Simulation summary

crystal, space group, case, functional, result, observed
Gd12Ta3SbO28, C2/m, -, r2SCAN meta-GGA, compression modulus 139 GPa, -
Ag4Sn3Se8, R-3m, -, r2SCAN+rVV10, G 13 GPa; Young's modulus (Y) 36 GPa, -
alpha-CaAlF5, -, -, HSEsol, volume 12.9 A^3/atom, volume 13.09 Å³/atom (diffraction)
MgBeSe2, I-42d, "neutral Mg vacancy, Mg-rich", r2SCAN+rVV10, E_f 5.30 eV, -
AgMo7Se16, Cm, -, r2SCAN+rVV10, volume 21.1 A^3/atom, -
(001)-oriented LaMg6Ge2 surface, P4/mmm, -, r2SCAN meta-GGA, surface energy σ 0.78 J/m^2, -
(110)-oriented CsKSnBi surface, Pbcm, -, r2SCAN+rVV10, surface energy σ 0.31 J/m^2, -
Lu6N5, C2/m, (10-1) surface, r2SCAN meta-GGA, surface energy σ 1.30 J/m^2, -